HSE06+D3 gives NaSnN (P63mc) a calculated E_gap of 1.98 eV.

DD-r2SCANH with spin-orbit coupling predicts that magnesium cadmium sulfide (MgCd4S5) (#82) has a calculated E_gap of 3.19 eV.

HSE06 predicts that indium tin selenide (In2SnSe) (#122) has a calculated E_gap of 0.13 eV.

HSE06 gives Li4Ca2MgSi2N6 (C2/m) a calculated E_gap of 4.59 eV.

HSE06 gives Cu2HgSiS4 (I-42m) a calculated E_gap of 1.65 eV.

HSE06 predicts that pyrite-type MgTe2 has a calculated E_gap of 1.89 eV.

HSE06 gives NdBrF2 (#11) (remark: 4f levels left out) a calculated E_gap of 5.64 eV.

HSE06 gives orthorhombic perovskite BaCeO3 (#62) a calculated E_gap of 4.13 eV. Experimentally, BaCeO3 (Pnma) has an optical gap of 4.1 eV (at an unstated temperature, by optical absorption spectroscopy).

r2SCAN predicts that Nb9O21(AsO4) (#5) has a calculated E_gap of 2.73 eV.

HSE06 gives In4SnSe8 (P-4) a calculated E_gap of 1.53 eV.

r2SCAN predicts that Cu2SiSeS2 (Imm2) has a calculated E_gap of 0.50 eV.

HSE06 gives cadmium aluminum bismuth telluride (CdAlBiTe) (#31) a calculated E_gap of 0.71 eV.

r2SCAN gives the Sc-Ta-Ru compound Sc3TaRu4 (#229) a calculated E_gap of 0.00 eV.

HSE06 predicts that hafnium niobium oxide (HfNbO4) (#109) has a calculated E_gap of 1.52 eV.

HSE06 gives La2MgGeO6 (#148) a calculated E_gap of 5.99 eV.

DD-RSH-CAM with spin-orbit coupling predicts that CdAlSbTe (R3m) has a calculated E_gap of 1.64 eV.

DD-RSH-CAM with spin-orbit coupling predicts that Mg3Se2S (#164) has a calculated E_gap of 3.13 eV.

DD-r2SCANH with spin-orbit coupling predicts that SrTa2O6 (Pnma) has a calculated E_gap of 5.70 eV. In the lab, it shows a band gap of 4.4 eV (powder, diffuse-reflection absorption spectroscopy).

HSE06+D3 predicts that CuSbS3 (#148) has a calculated E_gap of 1.10 eV.

HSE06 predicts that Mg3WO6 (P21/c) has a calculated E_gap of 4.66 eV.

HSE06 predicts that Ca2Nb2O7 (P-1) has a calculated E_gap of 5.57 eV. As measured, Ca2Nb2O7 (phase not stated) has a band gap of 4.3 eV (powder).

r2SCAN+rVV10 predicts that nevskite (BiSe) (#164) has a calculated E_gap of 0.00 eV.

PBE0 predicts that sodium zirconium fluoride (Na2ZrF6) (#14) has a calculated E_gap of 9.68 eV.

r2SCAN predicts that copper gallium telluride (CuGa5Te8) (#111) has a calculated E_gap of 0.61 eV.

HSE06 predicts that BaGeO3 (#2) has a calculated E_gap of 5.14 eV.

r2SCAN gives Mn3AsH (#123) a calculated E_gap of 0.00 eV.

r2SCAN predicts that silver beryllium tin selenide (Ag2BeSnSe4) (#82) has a calculated E_gap of 0.87 eV.

HSEsol gives cadmium niobium oxide (Cd2Nb2O7) (#227) a calculated E_gap of 3.55 eV.

HSE06 predicts that LiNO3 (#167) has a calculated E_gap of 5.20 eV.

HSE06 gives cesium silver thorium sulfide (CsAgThS3) (#63) a calculated E_gap of 3.32 eV.

HSE06 predicts that cotunnite-type BaCl2 has a calculated E_gap of 6.29 eV.

DD-r2SCANH with spin-orbit coupling gives Cu2ZnSiS4 (#31) a calculated E_gap of 2.86 eV. In experiments on it, the band gap is 3.04 eV (orthorhombic, wurtzite-derived).